First-principles data

epsilon-TiH2 [I4/mmm], at 9 GPa | GGA-PBEsol | average volume per atom 7 Å3/atom; vs experiment: TiH2 (I4/mmm) at ambient pressure: volume 7.25 Å³/atom (diffraction)
B1 BaO, pressurized to 6 GPa | rigid-ion Morse (force field) | average volume per atom 19 Å3/atom
wurtzite BP [P63mc], at 4 GPa | GFN1-xTB (tight binding) | average volume per atom 12 Å3/atom; vs experiment: BP (F-43m) at ambient pressure: volume 11.68 Å³/atom (diffraction)
In2AlP3 [I-4m2] | r²SCAN+D3(BJ) | average volume per atom 23 Å3/atom